Formula & Symmetry & System & Theory & Average volume per atom [A^3/atom] & experiment \\
\hline
Ni$_{2}$SbBr & P$\bar{4}$m2, #115 & - & DFT (PBE) & 21 & - \\
Nb$_{3}$Al$_{5}$ intermetallic & Pmmm, #47 & - & r2SCAN meta-GGA & 16 & - \\
FeCoNi intermetallic & Imm2, #44 & +1% axial strain in the [100] direction & DFT (PBEsol) & 11 & - \\
SnGeSi$_{6}$ & P$\bar{4}$2m, #111 & 1.5 GPa & DFT (PBEsol) & 22 & - \\
beta-quartz GeO$_{2}$ & - & 6 GPa & DFT (PBE) & 16 & GeO2 (P42/mnm) at ambient pressure: volume = 9.26 Å³/atom (diffraction) \\
HfZr3O8 & Amm2 & - & PET-MAD-S 1.6 (machine-learned potential) & 11 & - \\
Fe$_{4}$CoPt$_{5}$ intermetallic & P4/mmm, #123 & - & PET-OMat-S (machine-learned potential) & 13 & - \\
zinc tin sulfide ZnSnS$_{2}$ & Imma, #74 & - & rev-vdW-DF2 & 24 & - \\
rock-salt KCl & Fm-3m & - & DFT (PBE) & 32 & volume = 31.15 Å³/atom (diffraction) \\
lanthanum yttrium scandium oxide La$_{2}$YScO$_{6}$ & P3m1, #156 & - & DFT (PBE) & 15 & - \\
CaVF5 & C2/c & - & PBE+U & 15 & - \\
tungsten palladium silicide WPdSi & Cm, #8 & - & r2SCAN meta-GGA & 14 & - \\